Simulation summary

formula & symmetry & case & theory & remark & result & experimental value \\
\hline
tetragonal SrCa$_2$Cu & P4mm, No. 99 & fixed SrCa$_2$Au cell & PBEsol & - & e-ph resistivity at 300 K (I ∥ ab) 23.03 μΩ cm; phonon resistivity ρ$_{ph}$ parallel to c at T = 300 K 20.94 μΩ cm; electron-phonon coupling constant λ 0.241; electronic MFP λ$_e$ (T = 300 K) 10.45 nm & - \\
hexagonal Ru$_5$Pt & P$\bar{6}$m2, No. 187 & - & r2SCAN & - & e-ph resistivity at 300 K (I ∥ ab) 9.513 μΩ cm; phonon resistivity ρ$_{ph}$ parallel to c at T = 300 K 16.14 μΩ cm; electron-phonon coupling constant λ 0.486; electronic MFP λ$_e$ (T = 300 K) 5.788 nm & - \\
tetragonal CaTiPt$_2$Ge & I$\bar{4}$m2, No. 119 & - & r2SCAN & - & e-ph resistivity at 300 K (I ∥ ab) 46.53 μΩ cm; phonon resistivity ρ$_{ph}$ parallel to c at T = 300 K 51.03 μΩ cm; electron-phonon coupling constant λ 0.470; electronic MFP λ$_e$ (T = 300 K) 3.488 nm & - \\
rhombohedral LaTiAs$_2$ & R$\bar{3}$m, No. 166 & - & r2SCAN & - & e-ph resistivity at 300 K (I ∥ ab) 38.78 μΩ cm; phonon resistivity ρ$_{ph}$ parallel to c at T = 300 K 31.88 μΩ cm; electron-phonon coupling constant λ 0.344; electronic MFP λ$_e$ (T = 300 K) 4.768 nm & - \\
PdCuGa4 & P4/mmm & - & r2SCAN & - & e-ph resistivity at 300 K (I ∥ ab) 9.856 μΩ cm; phonon resistivity ρ$_{ph}$ parallel to c at T = 300 K 11.63 μΩ cm; electron-phonon coupling constant λ 0.564; electronic MFP λ$_e$ (T = 300 K) 9.082 nm & - \\
hafnium indium carbide MAX phase & - & - & PBEsol & - & e-ph resistivity at 300 K (I ∥ ab) 8.805 μΩ cm; phonon resistivity ρ$_{ph}$ parallel to c at T = 300 K 41.94 μΩ cm; electron-phonon coupling constant λ 0.157; electronic MFP λ$_e$ (T = 300 K) 16.97 nm & resistivity = 20 μΩ cm (polycrystal, 295 K) \\
tetragonal Hf$_4$SiP & I422, No. 97 & - & r2SCAN & - & e-ph resistivity at 300 K (I ∥ ab) 44.41 μΩ cm; phonon resistivity ρ$_{ph}$ parallel to c at T = 300 K 8.564 μΩ cm; electron-phonon coupling constant λ 0.207; electronic MFP λ$_e$ (T = 300 K) 11.50 nm & - \\
tetragonal ScPt$_2$Ag & I4/mmm, No. 139 & fixed ScPt$_2$Zn cell & PBEsol & - & e-ph resistivity at 300 K (I ∥ ab) 8.589 μΩ cm; phonon resistivity ρ$_{ph}$ parallel to c at T = 300 K 5.628 μΩ cm; electron-phonon coupling constant λ 0.149; electronic MFP λ$_e$ (T = 300 K) 21.59 nm & - \\
hexagonal PtPd$_3$ & P$\bar{6}$m2, No. 187 & - & PBEsol & - & e-ph resistivity at 300 K (I ∥ ab) 15.71 μΩ cm; phonon resistivity ρ$_{ph}$ parallel to c at T = 300 K 26.22 μΩ cm; electron-phonon coupling constant λ 0.603; electronic MFP λ$_e$ (T = 300 K) 3.569 nm & - \\
NbAgGa2 & P4/mmm & - & PBEsol & - & e-ph resistivity at 300 K (I ∥ ab) 10.89 μΩ cm; phonon resistivity ρ$_{ph}$ parallel to c at T = 300 K 9.292 μΩ cm; electron-phonon coupling constant λ 0.217; electronic MFP λ$_e$ (T = 300 K) 17.83 nm & - \\
tetragonal MoRu$_2$Co & P4/mmm, No. 123 & - & r2SCAN & - & e-ph resistivity at 300 K (I ∥ ab) 12.69 μΩ cm; phonon resistivity ρ$_{ph}$ parallel to c at T = 300 K 15.04 μΩ cm; electron-phonon coupling constant λ 0.477; electronic MFP λ$_e$ (T = 300 K) 6.958 nm & - \\
Sr4IrAu & P4/mmm & - & PBEsol & doubtful & e-ph resistivity at 300 K (I ∥ ab) 28.13 μΩ cm; phonon resistivity ρ$_{ph}$ parallel to c at T = 300 K 35.03 μΩ cm; electron-phonon coupling constant λ 0.068; electronic MFP λ$_e$ (T = 300 K) 36.84 nm & - \\
trigonal AuPd$_4$In & P3m1, No. 156 & fixed AuAg$_4$In cell & PBEsol & - & e-ph resistivity at 300 K (I ∥ ab) 24.98 μΩ cm; phonon resistivity ρ$_{ph}$ parallel to c at T = 300 K 35.48 μΩ cm; electron-phonon coupling constant λ 0.367; electronic MFP λ$_e$ (T = 300 K) 5.267 nm & - \\
CaScCu2Ga2 & P-3m1 & - & r2SCAN & - & e-ph resistivity at 300 K (I ∥ ab) 15.67 μΩ cm; phonon resistivity ρ$_{ph}$ parallel to c at T = 300 K 22.64 μΩ cm; electron-phonon coupling constant λ 0.282; electronic MFP λ$_e$ (T = 300 K) 9.800 nm & - \\
rhombohedral Ti$_3$Mo$_3$RhCu & R3, No. 146 & - & r2SCAN & - & e-ph resistivity at 300 K (I ∥ ab) 117.9 μΩ cm; phonon resistivity ρ$_{ph}$ parallel to c at T = 300 K 90.77 μΩ cm; electron-phonon coupling constant λ 0.706; electronic MFP λ$_e$ (T = 300 K) 1.881 nm & - \\
tetragonal PdNiGe & P4/nmm, No. 129 & - & r2SCAN & - & e-ph resistivity at 300 K (I ∥ ab) 11.46 μΩ cm; phonon resistivity ρ$_{ph}$ parallel to c at T = 300 K 12.29 μΩ cm; electron-phonon coupling constant λ 0.122; electronic MFP λ$_e$ (T = 300 K) 25.21 nm & - \\
TiZn & P4/mmm & - & r2SCAN & - & e-ph resistivity at 300 K (I ∥ ab) 22.17 μΩ cm; phonon resistivity ρ$_{ph}$ parallel to c at T = 300 K 26.78 μΩ cm; electron-phonon coupling constant λ 0.396; electronic MFP λ$_e$ (T = 300 K) 4.399 nm & - \\
HfAu5 & P-62m & - & r2SCAN & - & e-ph resistivity at 300 K (I ∥ ab) 27.80 μΩ cm; phonon resistivity ρ$_{ph}$ parallel to c at T = 300 K 20.11 μΩ cm; electron-phonon coupling constant λ 0.535; electronic MFP λ$_e$ (T = 300 K) 5.920 nm & - \\
Pt (platinum) & - & [111] axis strained uniaxially by +1% & r2SCAN & - & e-ph resistivity at 300 K (I ∥ ab) 9.955 μΩ cm; phonon resistivity ρ$_{ph}$ parallel to c at T = 300 K 10.73 μΩ cm; electron-phonon coupling constant λ 0.688; electronic MFP λ$_e$ (T = 300 K) 5.081 nm & unstrained Pt (Fm-3m): resistivity = 9.81 μΩ cm (bulk), electron–phonon coupling constant = 0.6 (empirical, from tunnelling, Tc and specific heat); unstrained Pt (fcc, Fm-3m): resistivity = 11 μΩ cm \\
CdTi2Mo & P4/mmm & on the lattice of MgTi2Mo & r2SCAN & - & e-ph resistivity at 300 K (I ∥ ab) 54.54 μΩ cm; phonon resistivity ρ$_{ph}$ parallel to c at T = 300 K 51.78 μΩ cm; electron-phonon coupling constant λ 0.972; electronic MFP λ$_e$ (T = 300 K) 2.679 nm & - \\
hexagonal YNiAl & P$\bar{6}$2m, No. 189 & - & PBEsol & - & e-ph resistivity at 300 K (I ∥ ab) 69.43 μΩ cm; phonon resistivity ρ$_{ph}$ parallel to c at T = 300 K 24.03 μΩ cm; electron-phonon coupling constant λ 0.518; electronic MFP λ$_e$ (T = 300 K) 3.237 nm & - \\
rhombohedral BaAg$_2$Al & R$\bar{3}$m, No. 166 & fixed BaCu$_2$Al cell & r2SCAN & - & e-ph resistivity at 300 K (I ∥ ab) 11.02 μΩ cm; phonon resistivity ρ$_{ph}$ parallel to c at T = 300 K 67.37 μΩ cm; electron-phonon coupling constant λ 0.434; electronic MFP λ$_e$ (T = 300 K) 8.651 nm & - \\
hexagonal TiAlSi & P$\bar{6}$2m, No. 189 & fixed ScAlSi cell & r2SCAN & - & e-ph resistivity at 300 K (I ∥ ab) 148.0 μΩ cm; phonon resistivity ρ$_{ph}$ parallel to c at T = 300 K 147.3 μΩ cm; electron-phonon coupling constant λ 1.558; electronic MFP λ$_e$ (T = 300 K) 2.136 nm & - \\
BaZn2Ge2 & Fmmm & - & PBEsol & doubtful: it relaxed to a cell whose proportions differ from the given one's by over 8% & e-ph resistivity at 300 K (I ∥ ab) 34.45 μΩ cm; phonon resistivity ρ$_{ph}$ parallel to c at T = 300 K 53.35 μΩ cm; electron-phonon coupling constant λ 0.392; electronic MFP λ$_e$ (T = 300 K) 8.543 nm & - \\
TiCd2Sn & P4/mmm & - & r2SCAN & - & e-ph resistivity at 300 K (I ∥ ab) 13.75 μΩ cm; phonon resistivity ρ$_{ph}$ parallel to c at T = 300 K 18.66 μΩ cm; electron-phonon coupling constant λ 0.210; electronic MFP λ$_e$ (T = 300 K) 12.29 nm & - \\
hexagonal ZrV$_2$B$_6$ & P6/mmm, No. 191 & fixed NbV$_2$B$_6$ cell & r2SCAN & - & e-ph resistivity at 300 K (I ∥ ab) 9.314 μΩ cm; phonon resistivity ρ$_{ph}$ parallel to c at T = 300 K 7.573 μΩ cm; electron-phonon coupling constant λ 0.272; electronic MFP λ$_e$ (T = 300 K) 11.98 nm & - \\
hexagonal YAuSi & P$\bar{6}$2m, No. 189 & - & PBEsol & doubtful & e-ph resistivity at 300 K (I ∥ ab) 156.2 μΩ cm; phonon resistivity ρ$_{ph}$ parallel to c at T = 300 K 55.02 μΩ cm; electron-phonon coupling constant λ 0.228; electronic MFP λ$_e$ (T = 300 K) 6.710 nm & - \\
tetragonal TaRhPt$_2$ & P4/mmm, No. 123 & - & r2SCAN & - & e-ph resistivity at 300 K (I ∥ ab) 14.19 μΩ cm; phonon resistivity ρ$_{ph}$ parallel to c at T = 300 K 9.874 μΩ cm; electron-phonon coupling constant λ 0.109; electronic MFP λ$_e$ (T = 300 K) 55.48 nm & - \\
ZrGe & P63/mmc & - & PBEsol & - & e-ph resistivity at 300 K (I ∥ ab) 18.61 μΩ cm; phonon resistivity ρ$_{ph}$ parallel to c at T = 300 K 12.84 μΩ cm; electron-phonon coupling constant λ 0.100; electronic MFP λ$_e$ (T = 300 K) 28.12 nm & ZrGe (Pnma): resistivity = 61.8 μΩ cm (298 K) \\
tetragonal NbWAl & I4mm, No. 107 & - & r2SCAN & - & e-ph resistivity at 300 K (I ∥ ab) 37.08 μΩ cm; phonon resistivity ρ$_{ph}$ parallel to c at T = 300 K 28.49 μΩ cm; electron-phonon coupling constant λ 0.358; electronic MFP λ$_e$ (T = 300 K) 6.103 nm & - \\
TiMoRh3Co3 & P-4m2 & - & r2SCAN & - & e-ph resistivity at 300 K (I ∥ ab) 11.69 μΩ cm; phonon resistivity ρ$_{ph}$ parallel to c at T = 300 K 17.89 μΩ cm; electron-phonon coupling constant λ 0.252; electronic MFP λ$_e$ (T = 300 K) 9.304 nm & - \\
Ba2CuZnGe2 & P-6m2 & on the lattice of Ba2CuZnSn2 & PBEsol & - & e-ph resistivity at 300 K (I ∥ ab) 60.13 μΩ cm; electron-phonon coupling constant λ 0.546; electronic MFP λ$_e$ (T = 300 K) 4.354 nm & - \\